First-principles data

| Compound | Symmetry | System | measured | Functional | Remark | Theoretical energy band gap [eV] |
|---|---|---|---|---|---|---|
| Pb3SnS4 | C2/m, no. 12 | -1.5% (001) biaxial strain | - | r2SCAN+SOC | - | 0.00 |
| AgLaZnIn2 | I4mm, no. 107 | cell parameters taken from MgLaZnIn2 | - | WC | - | 0.00 |
| ordered Al1.5Ga0.5NP | Cmm2, no. 35 | - | - | r2SCAN+SOC | - | 0.00 |
| zinc blende cadmium telluride | - | uniaxial strain ∥ [110]: -0.8% | unstrained CdTe (zinc blende, F-43m): band gap = 1.5 eV | r²SCAN | - | 1.14 |
| Li4CuNBrCl | Imm2, no. 44 | - | - | HSE | - | 2.51 |
| Be3N2 | P63/mmc | - | Be3N2 (Ia-3): band gap = 3.8 eV (film, ellipsometry) | LDA | - | 3.26 |
| WTi2C3 | Cm | on the lattice of WMo2C3 | - | BEEF-vdW | - | 0.00 |
| BaO2 | I41/amd | - | - | HSE | doubtful: the run may have ended in a false, metastable or unconverged electronic or spin state | 0.00 |
| cubic antiperovskite Rb3OBr | - | - | - | HSE06@PBE | - | 1.84 |
| CaIrRuGe2 | I-4m2 | on the lattice of CaCoRuGe2 | - | r2SCAN+rVV10 | - | 0.00 |
| rock salt titanium monocarbide | - | - | - | HSE | - | 0.00 |
| PdInSn | P6_3mc, no. 186 | - | - | HSE | - | 0.00 |
| ordered PtSe0.75S0.25 | I-42m, no. 121 | - | - | GW (G0W0 from HSE06) | - | 1.44 |
| Ca2LaC2 | R-3m, no. 166 | cell parameters taken from Ca2LaN2 | - | HSE12 | - | 0.00 |
| CuHg2GaTe2SeS | P1 | - | - | GGA-PBEsol | doubtful: the gap is so narrow that the bands may be crossed or inverted | 0.02 |
| SrMg4Ge3 | P4/mmm, no. 123 | - | - | HSE | - | 0.00 |
| LuCo2Ge2 | I4/mmm, no. 139 | +3% [001] uniaxial strain, lateral dimensions fixed | - | HISS | - | 0.00 |
| AgAlSe2 (silver aluminum diselenide) | P-4m2, no. 115 | under biaxial strain of +2.4% in the (001) plane, other dimensions fixed | unstrained AgAlSe2 (I-42d): band gap = 2.7 eV (powder, diffuse reflectance) | HSE | - | 1.66 |
| ordered Cd0.5Mg0.5S0.25Se0.75 | Amm2, no. 38 | - | - | CAM-B3LYP | - | 5.08 |
| Zr6PtIn | Pm-3, no. 200 | - | - | LDA | - | 0.00 |
| SbB3P2As2 | P3m1, no. 156 | cell parameters taken from AlB3P2As2 | - | HSE | - | 0.00 |
| RhAl7 | P4/mmm, no. 123 | - | - | BEEF-vdW | - | 0.00 |
| zinc-blende GaP | F-43m | - | band gap = 2.27 eV (zincblende, 300 K, indirect) | OFR2 | - | 1.65 |
| Mg2BeHgZn2S6 | C2, no. 5 | - | - | HSE | - | 3.11 |